Computed values

Task: estimate the MACE-MPA-0 (machine-learned potential) result for Ti4CdAg (P4/mmm).
Answer: lowest zone-centre optic mode frequency (negative when imaginary) 68.33 cm-1

Q: What does MS-PBEl give for CdGeBi2 (I-42d)?
A: The DOS near EF (about ±0.2 eV) is 0.131 states/eV per atom.

Task: estimate the GAM result for AgInTe2 (#121) (+1% biaxial strain in the (110) plane).
Answer: lowest zone-centre optic mode frequency (negative when imaginary) 35.30 cm-1

Q: What does GGA-PBEsol give for elpasolite Rb2KGaF6 (#225)?
A: The ΔEf is -2.83 eV per atom.

Q: What does GGA-PBEsol give for Mg2SiO4 (#164) (+3.6% uniaxial strain along [11-20])?
A: The average volume per atom is 10.7 Å^3/atom.
As measured, unstrained Mg2SiO4 (Pnma) has a volume of 10.36 Å³/atom (295 K, diffraction).

Q: What does GGA-PBEsol give for Li2SiS3 (Cc)?
A: The static dielectric constant κ is 7.1.

Q: What does HSE give for Ta4Au (#87) (-1% biaxial strain in the (110) plane)?
A: The calculated Eg is 0.00 eV.

Task: estimate the HSE result for Mg3NiO4 (Pm-3m) (+1.5% uniaxial strain along [110]).
Answer: highest zone-center phonon frequency of the computed cell 584.5 cm-1, maximum atom-resolved spin moment 1.687 Bohr magnetons, elastic strain energy 1.990 meV per atom and longitudinal stress in uniaxial tension (+) or compression (−) 4.569 GPa

Q: What does GGA-PBEsol give for BaSiO3 (R-3m) (-3% uniaxial strain along [1-100])?
A: The static dielectric constant κ is 18.0.
Experiment gives unstrained BaSiO3 (P212121) a static permittivity of 11.1 (polycrystal, 92.4% dense, Hakki-Coleman resonator).

Task: estimate the GGA-PBEsol result for NiPtCu8 (#83).
Answer: longitudinal sound speed in the polycrystalline material 4.957 km s⁻¹, isotropic aggregate VS 2.375 km s⁻¹ and θD^el 350.9 K

Q: What does mBEEF give for ordered Hf1.5Zr0.5N (#38)?
A: The DOS near EF (about ±0.2 eV) is 0.406 states/eV per atom.

Q: What does LDA give for 3R-TaSe2 (#160) (+4.5% shear strain between [1-100] and [11-20])?
A: The calculated Eg is 0.00 eV.
In the lab, unstrained TaSe2 (R3m) shows a band gap of 0 eV (a metal, no gap).

Task: estimate the r2SCAN+D3(BJ) result for BSeF (P3m1).
Answer: calculated Eg 3.49 eV

Task: estimate the HSE result for CaTeF6 (#225).
Answer: ΔEf -2.82 eV per atom

Task: estimate the HSE result for Pd2Au (#139).
Answer: lowest zone-centre optic mode frequency (negative when imaginary) 91.46 cm-1

Q: What does GGA-PBEsol give for BaCaZnCd (#216) (on the lattice of BaCaZnIn)?
A: The electronic mean free path at T = 300 K is 3.979 nm.